CaGaGe (P63/mmc): theory against experiment

Lattice constant a: calculated: DFT-PBEsol 4.221 Å | expt.: 4.225 Å (diffraction)
Volume: calculated: r2SCAN+rVV10 21.78 Å³/atom; DFT-r2SCAN 22.13 Å³/atom; SevenNet-l3i5 (machine-learned potential) 22.75 Å³/atom; DFT-PBEsol 21.48 Å³/atom; rev-vdW-DF2 22.09 Å³/atom | expt.: 22.31 Å³/atom (diffraction)
Lattice constant c: calculated: DFT-PBEsol 16.86 Å | expt.: 17.315 Å (diffraction)